trigonal Cu1 Ni1 Se2 in P3m1 by PET-OMat-S (machine-learned potential) -> K_0 77 GPa
Hf2CSi in Pmmn, at 3 GPa by LDA (VWN) -> mean density of states in a window of roughly ±0.2 eV centred on E_F 0.256 states/eV per atom
tetragonal Co2 Cu1 in I4/mcm by EAM (force field) -> lowest ω_opt(Γ) (< 0 if imaginary) -70.55 cm^-1
InGaPAs in I212121, -1% uniaxial strain along [010] by DFT-PBEsol -> theoretical band-gap energy 0.35 eV
perovskite barium zirconium sulfide, +3% biaxial strain in the (100) plane by DFT-PBEsol (remark: without LO-TO splitting) -> highest optical phonon frequency at Γ 356 cm^-1
trigonal Cl3 I3 In1 Sb1 in P3 by PBE+D3(BJ) -> D_calc 4.370 g/cc, average nearest-neighbor distance 2.720 angstrom, lattice constant a 7.071 angstrom, cell length c 6.350 angstrom, mean distance d_avg of the 6 nearest atoms from the In site 2.745 angstrom
rhombohedral Co4 Lu2 Mn3 in R3̄m by DFT-PBE -> net magnetization 0.91 μ_B/atom
monoclinic Ir2 Ni1 Pd1 Si4 in Pm by SCAN (remark: doubtful: it includes the strain energy of another functional's geometry) -> ΔH_f -0.66 eV/atom
aluminum antimonide, on the lattice of GaSb by SCAN (remark: without LO-TO splitting) -> highest optical phonon frequency at Γ 329 cm^-1 [expt.: unstrained AlSb (F-43m): highest zone-centre phonon 319 cm⁻¹ (infrared reststrahlen reflectivity)]
LaYH6O6 in P-6, -2.4% biaxial strain in the (0001) plane by DFT (r2SCAN) -> effective mass of electrons 0.59 mₑ
tetragonal C3 Cr2 Nb2 in I4/mmm by DFT (LDA) -> net magnetization 0.06 μ_B/atom
RbH8InN4 in P4/n, +1.5% biaxial strain in the (001) plane, other dimensions held by DFT-PBEsol -> E(ε) − E(0) -0.221 meV per atom, mean in-plane stress σ_∥ (positive = tensile) 0.088 GPa
arsenic tritelluride, two-dimensional structure, +2.4% biaxial strain in its plane by HSE06@PBE -> valence band maximum below the vacuum level 5.13 eV
rhombohedral C1 Si3 in R3 by HSE06@PBE -> theoretical band-gap energy 0.88 eV
Ta2Nb3P5 in C2/m by SevenNet-l3i5 (machine-learned potential) -> lowest ω_opt(Γ) (< 0 if imaginary) -74.18 cm^-1
VSnPtSe6 in P3m1, +1.5% uniaxial strain along [11-20] by r2SCAN+rVV10 -> mean density of states in a window of roughly ±0.2 eV centred on E_F 0.257 states/eV per atom, spin polarization around the Fermi energy 63.56 %, maximum atom-resolved spin moment 1.656 Bohr magnetons
Cu2Te in Fm-3m, at 3 GPa by PET-OMat-S (machine-learned potential) -> atomic volume 18.7 Å^3/atom
SnNbS2Se2 in P3m1 by PBE+D3(BJ) -> lattice constant a 3.507 angstrom, cell length c 11.97 angstrom, D_calc 5.647 g/cc, average nearest-neighbor distance 2.585 angstrom, min. Nb–1NN distance 2.489 angstrom, longest Nb–X distance (X = first-shell neighbor) 2.633 angstrom
WVS2Te2 in P-6m2 by PBE+D3(BJ) -> D_calc 7.633 g/cc, average nearest-neighbor distance 2.546 angstrom, lattice constant a 3.265 angstrom, cell length c 13.06 angstrom, mean distance d_avg of the 6 nearest atoms from the W site 2.434 angstrom
monoclinic Ba2 Cu5 S6 Y1 in C2/m, +0.75% biaxial strain in the (100) plane by DFT-PBE -> hole effective mass (harmonic mean over directions) 0.777 mₑ, E(ε) − E(0) 0.713 meV per atom, mean in-plane stress σ_∥ (positive = tensile) 0.836 GPa
hexagonal Al2 S1 Se1 in P6₃mc by PBE+D3(BJ) -> stiffness matrix element C13 9.65 GPa, stiffness matrix element C33 37.84 GPa, stiffness matrix element C44 8.68 GPa, polycrystalline Poisson's ratio ν (Hill average) 0.251
B2 AlRu by DFT-PBE -> mean density of states in a window of roughly ±0.2 eV centred on E_F 0.813 states/eV per atom, average band velocity magnitude at E_F 5.455 10⁵ m/s
monoclinic Ge1 P4 Si1 Zn2 in Pc by DFT (r2SCAN) -> effective mass of electrons 0.45 mₑ
Ni3Ag4 in I4/mmm by MACE-MPA-0 (machine-learned potential) -> G_Hill 40.36 GPa, Hill Young's modulus E_H 107.7 GPa, stiffness matrix element C11 168.0 GPa, stiffness matrix element C12 58.29 GPa, stiffness matrix element C13 97.22 GPa, stiffness matrix element C33 133.6 GPa